DFT results

We ran DFT-HSE06 on ErMn2Si2 (space group I4/mmm) and found that its computed band gap is 0.00 eV. When PdPtRhZr (space group Pmmm) is calculated with HSEsol+SOC, the computed band gap is 0.00 eV. We ran rMGGAC on HgHfCl6 (space group R-3) and found that its computed band gap is 3.17 eV. We ran DD-RSH-CAM on LaPO<sub>4</sub> (space group I4<sub>1</sub>/a) and found that its computed band gap is 8.88 eV. In experiments on LaPO4 (P21/c), the optical gap is 8.0 eV (host exciton creation energy near 10 K).